{"compound": "chalcopyrite CuGaTe2", "space_group": "I-42d", "system": "-0.75% uniaxial strain along [001]", "method": "MACE-MPA-0 (machine-learned potential)", "volume [Å³ per atom]": 28}
{"compound": "Ta3NbC2", "space_group": "Pm, No. 6", "method": "PET-OMAD-S (machine-learned potential)", "volume [Å³ per atom]": 14}
{"compound": "chalcopyrite CuGaS2", "method": "PET-OMat-S (machine-learned potential)", "volume [Å³ per atom]": 19, "lab value": "volume 18.72 Å³/atom (diffraction)"}
{"compound": "InAlGa2As4", "space_group": "I-4, No. 82", "method": "HSE06", "volume [Å³ per atom]": 24}
{"compound": "L12 Au3Cu", "method": "PBEsol", "volume [Å³ per atom]": 16, "lab value": "volume 15.76 Å³/atom (diffraction)"}
{"compound": "InGaAl2N4", "space_group": "Amm2", "method": "PBEsol", "volume [Å³ per atom]": 12}
{"compound": "Sr2CdSi", "space_group": "Amm2", "method": "PBEsol", "volume [Å³ per atom]": 31}
{"compound": "BeZnGe2N4", "space_group": "I-4, No. 82", "system": "at a pressure of 1.5 GPa", "method": "r²SCAN", "volume [Å³ per atom]": 10}
{"compound": "BaMgCu2Si2", "space_group": "P-3m1, No. 164", "method": "r²SCAN+SOC", "volume [Å³ per atom]": 20}
{"compound": "K2N3Br", "space_group": "P4/mbm, No. 127", "method": "r²SCAN", "volume [Å³ per atom]": 21}
{"compound": "V3S2", "space_group": "I4/mmm, No. 139", "system": "at a pressure of 3 GPa", "method": "HSE06+D3(BJ)", "volume [Å³ per atom]": 12}
{"compound": "Na5LiSb2", "space_group": "P4/mmm", "method": "r²SCAN", "volume [Å³ per atom]": 25}
{"compound": "KTaAs2", "space_group": "I-42d, No. 122", "system": "under biaxial strain of -0.8% in the (001) plane", "method": "r²SCAN+SOC", "volume [Å³ per atom]": 34}
{"compound": "Ca2Sn3Al", "space_group": "Cm, No. 8", "method": "PBEsol", "volume [Å³ per atom]": 26}
{"compound": "FeIr2", "space_group": "P-3m1, No. 164", "method": "SevenNet-l3i5 (machine-learned potential)", "volume [Å³ per atom]": 13}
{"compound": "In3AlSbAs3", "space_group": "Pmm2, No. 25", "system": "at a pressure of 2 GPa", "method": "HSE06", "volume [Å³ per atom]": 28}